{"formula": "antifluorite Na2S", "sg": "Fm-3m", "xc": "r2SCAN meta-GGA", "average volume per atom [Å^3/atom]": 22.8, "measured": "volume 23.39 Å³/atom (diffraction)"}
{"formula": "MgZnSe2", "sg": "P3m1", "case": "-0.5% biaxial strain in the (0001) plane", "xc": "SevenNet-l3i5 (machine-learned potential)", "average volume per atom [Å^3/atom]": 25.3}
{"formula": "NbSiAs", "sg": "P4/nmm, #129", "case": "at p = 4 GPa", "xc": "DFT (PBEsol)", "ρλ product along [001] [10⁻¹⁶ Ω m²]": 48.58}
{"formula": "Ag3Rh", "sg": "P-6m2, #187", "case": "with the lattice vectors of Ru3Rh", "xc": "DFT (PBEsol)", "lowest ω_opt(Γ) (< 0 if imaginary) [cm⁻¹]": 86.45}
{"formula": "TlBiS2", "sg": "R-3m, #166", "xc": "PET-OMAD-S (machine-learned potential)", "Hill shear modulus [GPa]": 21.75, "aggregate Young's modulus Y (VRH) [GPa]": 55.83, "C11 [GPa]": 77.81, "C12 [GPa]": 23.84, "C13 [GPa]": 31.88, "C33 [GPa]": 57.87}
{"formula": "α-LaC2", "case": "under biaxial strain of +1.2% in the (001) plane", "xc": "DFT (PBEsol)", "ρ0λ within the basal plane [10⁻¹⁶ Ω m²]": 14.52, "ρλ product along [001] [10⁻¹⁶ Ω m²]": 9.463, "E(ε) − E(0) [meV/atom]": 3.211, "average in-plane stress (tensile positive) [GPa]": 2.564}
{"formula": "C", "sg": "Fd-3m, #227", "case": "under biaxial strain of +0.8% in the (001) plane", "xc": "RPBE", "theoretical energy band gap [eV]": 3.81, "measured": "unstrained C (diamond, Fd-3m): band gap 5.47 eV (300 K)"}
{"formula": "AlB2P2As", "sg": "I-4m2, #119", "xc": "PET-OMAD-S (machine-learned potential)", "average volume per atom [Å^3/atom]": 14.9}
{"formula": "NaBiSe2", "sg": "R-3m, #166", "xc": "DFT (PBEsol)", "ρ [g/cm3]": 6.133, "average nearest-neighbor distance ⟨dNN⟩ [Å]": 2.958, "lattice parameter a [Å]": 4.168, "c [Å]": 21.06, "avg. NN distance at the Bi site (6 neighbors) [Å]": 2.937, "measured": "NaBiSe2 (NaCl type, disordered cations, Fm-3m): density 6.4 g/cm³ (powder, pycnometer)"}
{"formula": "A15 Nb3Ir", "xc": "PET-OMAD-S (machine-learned potential)", "Hill shear modulus [GPa]": 85.28, "aggregate Young's modulus Y (VRH) [GPa]": 224.8, "C11 [GPa]": 358.0, "C12 [GPa]": 129.7, "C44 [GPa]": 70.07, "Poisson's ratio (Voigt–Reuss–Hill average)": 0.318}
{"formula": "CoTi3", "sg": "P4/mmm, #123", "xc": "EAM (force field)", "K0 [GPa]": 117}
{"formula": "SrGe2", "sg": "P6/mmm", "xc": "RPBE", "D(E) averaged from about 0.2 eV below to about 0.2 eV above EF [states/eV per atom]": 0.445, "average Fermi velocity [10⁵ m/s]": 7.402}
{"formula": "LiO3Br", "sg": "R3m", "xc": "r2SCAN meta-GGA", "ρ [g/cm3]": 2.774, "average nearest-neighbor distance ⟨dNN⟩ [Å]": 1.719, "lattice parameter a [Å]": 5.584, "c [Å]": 8.970, "avg. NN distance at the Li site (9 neighbors) [Å]": 2.850, "measured": "LiO3Br (phase not stated): density 3.62 g/cm³ (298 K, pycnometry)"}
{"formula": "SnZnS2", "sg": "P-4m2, #115", "xc": "RPBE", "average volume per atom [Å^3/atom]": 27.5}
{"formula": "LiI", "sg": "Fm-3m", "xc": "HSE06 hybrid DFT", "theoretical energy band gap [eV]": 5.35, "measured": "band gap 6.4 eV"}
{"formula": "α-Sn", "sg": "Fd-3m", "case": "+2.4% biaxial strain in the (111) plane", "xc": "GFN1-xTB (tight binding)", "average volume per atom [Å^3/atom]": 35.4, "measured": "unstrained Sn (Fd-3m): volume 34.19 Å³/atom (diffraction)"}
{"formula": "SbAl2P2As", "sg": "P3m1, #156", "xc": "DFT (PBEsol)", "D(E) averaged from about 0.2 eV below to about 0.2 eV above EF [states/eV per atom]": 0.284}
{"formula": "α-Ta2C", "sg": "P-3m1", "case": "at 9 GPa", "xc": "rSCAN", "D(E) averaged from about 0.2 eV below to about 0.2 eV above EF [states/eV per atom]": 0.223}
{"formula": "Sb3AlP4", "sg": "P-4m2", "case": "on the lattice of In3AlP4", "xc": "r2SCAN meta-GGA", "D(E) averaged from about 0.2 eV below to about 0.2 eV above EF [states/eV per atom]": 0.414}
{"formula": "rock-salt NaF", "xc": "PBE+D3(BJ)", "theoretical energy band gap [eV]": 6.25, "measured": "band gap 11.5 eV (approximate)"}
{"formula": "VSb2", "sg": "I4/mcm, #140", "xc": "DFT (PBEsol)", "ΔEf [eV atom⁻¹]": -0.13}
{"formula": "YScGaN3", "sg": "P3m1", "xc": "PET-OMat-S+D3(BJ) (machine-learned potential)", "remark": "without LO-TO splitting", "highest-frequency Γ mode without LO–TO splitting [cm⁻¹]": 618}
{"formula": "NbW2", "sg": "I4/mmm, #139", "xc": "r2SCAN meta-GGA", "lowest ω_opt(Γ) (< 0 if imaginary) [cm⁻¹]": 158.4}
{"formula": "GaAlSb2", "sg": "P-4m2, #115", "xc": "HSE06@PBE", "theoretical energy band gap [eV]": 1.00}
{"formula": "CuAl", "sg": "P-6m2, #187", "xc": "DFT (PBE)", "D(E) averaged from about 0.2 eV below to about 0.2 eV above EF [states/eV per atom]": 0.241, "average Fermi velocity [10⁵ m/s]": 8.500}
{"formula": "A15-type V3Ge", "case": "with the lattice vectors of V3Si", "xc": "DFT-LDA", "theoretical energy band gap [eV]": 0.00, "measured": "unstrained V3Ge (Pm-3n): band gap 0 eV (a metal, no gap)"}
{"formula": "B2NP", "sg": "P-4m2, #115", "xc": "DFT (PBEsol)", "C33 [GPa]": 504.8, "C44 [GPa]": 248.2, "Poisson's ratio (Voigt–Reuss–Hill average)": 0.146, "Vickers hardness (empirical model) [GPa]": 32.40, "longitudinal wave velocity of the polycrystalline aggregate [km/s]": 12.69, "polycrystalline transverse sound velocity [km/s]": 8.173}
{"formula": "BN", "sg": "F-43m, #216", "case": "-3% (110) biaxial strain, out-of-plane dimension fixed", "xc": "WC", "reciprocal of the direction-averaged inverse hole effective mass [m₀]": 0.524, "E(ε) − E(0) [meV/atom]": 37.69, "average in-plane stress (tensile positive) [GPa]": -35.95}
{"formula": "AuCd-type MoIr", "xc": "DFT (PBEsol)", "ρ [g/cm3]": 16.46, "average nearest-neighbor distance ⟨dNN⟩ [Å]": 2.703, "lattice parameter a [Å]": 4.412, "b-axis length [Å]": 2.747, "c [Å]": 4.799, "avg. NN distance at the Mo site (12 neighbors) [Å]": 2.738, "measured": "a = 4.429, b = 2.752, c = 4.804 Å (polycrystal, X-ray powder diffraction, on the paper's own axes)"}
{"formula": "CdZnS2", "sg": "P-4m2, #115", "xc": "DFT (PBEsol)", "remark": "without LO-TO splitting", "highest-frequency Γ mode without LO–TO splitting [cm⁻¹]": 307}
{"formula": "LaBi3", "sg": "Pm-3m, #221", "xc": "PET-OMAD-S (machine-learned potential)", "Hill shear modulus [GPa]": 9.95, "aggregate Young's modulus Y (VRH) [GPa]": 28.04, "C11 [GPa]": 56.96, "C12 [GPa]": 47.88, "C44 [GPa]": 16.72, "Poisson's ratio (Voigt–Reuss–Hill average)": 0.408}
{"formula": "α-WC", "xc": "DFT (PBEsol)", "lattice parameter a [Å]": 2.898, "c [Å]": 2.827, "ρ [g/cm3]": 15.81, "average nearest-neighbor distance ⟨dNN⟩ [Å]": 2.191, "shortest W–X distance (X in the first shell) [Å]": 2.191, "d_max from W to its first coordination shell [Å]": 2.191, "measured": "a = 2.9, c = 2.828 Å (WC type), density 15.8 g/cm³ (hexagonal, X-ray density)"}